PET-OMat-S+D3(BJ) (machine-learned potential) gives 1T-SnSe2 (P-3m1, No. 164) (-1.5% uniaxial strain along [1-100]) an energy relative to the unstrained cell of 1.658 meV/atom and a uniaxial stress, positive in tension of -1.413 GPa. HSE06@PBE predicts that MgZn3O4 (Pmm2) has a calculated smallest direct gap of 3.002 eV. When MgZn3O4 (alloy, P63mc) is measured, the band gap is 3.83 eV (film, optical absorption). PET-OMAD-S (machine-learned potential) gives Al2GaInP4 (R3m, No. 160) (remark: without LO-TO splitting) a top optical phonon of 450 cm⁻¹. r²SCAN predicts that K6CTe (P-6m2) (remark: doubtful: it includes the strain energy of another functional's geometry) has an energy of formation of 0.2 eV per atom. r²SCAN predicts that Zn2CdMgTe4 (Cm, No. 8) (-0.75% biaxial strain in the (001) plane) has a longest distance from Zn to its first shell of neighbours of 2.666 Å and a strain normal to the (001) plane of 0.774 %. r²SCAN predicts that MgCd3Zn2O6 (P3m1) has a calculated smallest direct gap of 0.455 eV. PBE gives Sn2CuAg5 (Pmm2, No. 25) (+3% biaxial strain in the (001) plane, other dimensions held) a density of states within about 0.2 eV of the Fermi level of 0.265 states/eV per atom. PBEsol gives PbFCl-type NdOCl a lattice constant a of 3.957 Å, a lattice constant c of 6.701 Å, a density of 6.195 g/cm³ and a mean distance to the nearest neighbour of 2.553 Å. When it is measured, a = 4.025, c = 6.775 Å (PbFCl type, 298 K). rigid-ion Morse (force field) gives ferroelectric orthorhombic ZrO2 (-1.5% biaxial strain in the (001) plane) a volume of 11 Å³ per atom. Experiment gives unstrained ZrO2 (Pca21) a volume of 11.28 Å³/atom (diffraction). PET-MAD-S 1.6 (machine-learned potential) gives Nb4CP3 (Pmmm, No. 47) a volume of 15 Å³ per atom. r²SCAN gives Sr2PbSn3O9 (P4/mmm) (at 4.5 GPa) a calculated smallest direct gap of 3.405 eV. PBEsol gives Cu2CeSiGe (I4mm, No. 107) (+1.6% biaxial strain in the (100) plane) a lattice constant c of 9.996 Å, a density of 7.343 g/cm³, a mean distance to the nearest neighbour of 2.532 Å, a shortest distance from Cu to its first shell of neighbours of 2.358 Å, a longest distance from Cu to its first shell of neighbours of 2.462 Å and a strain normal to the (100) plane of -1.014 %. PBE gives CuCo (P-6m2) a resistivity times mean free path, ρλ (in the basal plane) of 5.708 10⁻¹⁶ Ω m², a resistivity times mean free path, ρλ (along c) of 9.499 10⁻¹⁶ Ω m², a Poisson's ratio (Hill average) of 0.328, a longitudinal speed of sound in a polycrystal of 5.343 km/s, a transverse speed of sound in a polycrystal of 2.701 km/s and an elastic Debye temperature of 399.7 K. PBE gives WRh3 (P63/mmc) (-2% biaxial strain in the (0001) plane) a lattice constant a of 5.395 Å, a lattice constant c of 4.437 Å, a density of 14.63 g/cm³, a mean distance to the nearest neighbour of 2.695 Å, a shortest distance from W to its first shell of neighbours of 2.697 Å and a longest distance from W to its first shell of neighbours of 2.712 Å. As measured, unstrained WRh3 (MgCd3 type, P63/mmc) has a = 5.453, c = 4.35 Å (ordered by annealing at 1200 C, X-ray diffraction). PBE gives Zn3HgS4 (P3m1, No. 156) (-0.75% biaxial strain in the (0001) plane) a hole mass (harmonic mean over directions) of 0.421 m_e, an energy relative to the unstrained cell of 1.049 meV/atom and a mean in-plane stress, positive in tension of -0.888 GPa. rev-vdW-DF2 predicts that TiZrGe2Si2 (F222, No. 22) has a density of states within about 0.2 eV of the Fermi level of 0.359 states/eV per atom. rev-vdW-DF2 gives Al4NiPt3 (R3, No. 146) (+1% biaxial strain in the (0001) plane, other dimensions held) a density of states within about 0.2 eV of the Fermi level of 0.195 states/eV per atom. r²SCAN gives TaAlBa2O6 (Fm-3m, No. 225) a calculated smallest direct gap of 4.137 eV. PBEsol predicts that Zn2HgCdSe4 (P3m1, No. 156) has an energy of formation of -0.5 eV per atom. PBEsol predicts that Sn3SiGe4 (Amm2) has a density of states within about 0.2 eV of the Fermi level of 0.091 states/eV per atom. PBEsol gives cubic perovskite MgCsF3 (+3% uniaxial strain along [111]) an energy relative to the unstrained cell of 4.263 meV/atom and a uniaxial stress, positive in tension of 3.494 GPa. EAM (force field) predicts that Al8MoTi3 (Imm2, No. 44) (-3% biaxial strain in the (001) plane) has an energy relative to the unstrained cell of 6.856 meV/atom and a mean in-plane stress, positive in tension of -2.374 GPa. PBEsol gives TiCrC2 (R-3m) (+1.5% biaxial strain in the (0001) plane) a lattice constant a of 2.974 Å, a lattice constant c of 14.29 Å, a density of 5.637 g/cm³, a mean distance to the nearest neighbour of 2.072 Å, a shortest distance from Ti to its first shell of neighbours of 2.127 Å and a longest distance from Ti to its first shell of neighbours of 2.127 Å. HSE06 predicts that Cd4MgSSe4 (Imm2, No. 44) has a calculated band gap of 1.9 eV. PBE gives TaScO4 (P-4m2, No. 115) (on the lattice of YTaO4) a calculated smallest direct gap of 2.729 eV. rev-vdW-DF2 gives Ta2Si4C3Ge3 (P3m1, No. 156) an energy of formation of 0.2 eV per atom. LDA+U predicts that SnSiO4 (Cmmm) has an elastic Debye temperature of 711.6 K. PBEsol gives In2TeS (P4/mmm, No. 123) a density of states within about 0.2 eV of the Fermi level of 0.361 states/eV per atom and a mean Fermi velocity of 8.993 10⁵ m/s. PBE predicts that Ga2InN3 (Cm, No. 8) (-2% biaxial strain in the (100) plane) has a longest distance from N to its first shell of neighbours of 2.176 Å and a strain normal to the (100) plane of 1.629 %. WC gives V3Nb2C5 (I4/mmm) a calculated band gap of 0.0 eV. PBEsol predicts that Si2CGe (P3m1) (+3% biaxial strain in the (0001) plane, other dimensions held) (remark: doubtful) has an energy relative to the unstrained cell of 19.42 meV/atom. HSE06@PBE predicts that vacancy-ordered double perovskite PtCs2Cl6 (-1.5% biaxial strain in the (001) plane) has a calculated band gap of 3.3 eV. In experiments on unstrained PtCs2Cl6 (Fm-3m), the optical gap is 2.16 eV (powder).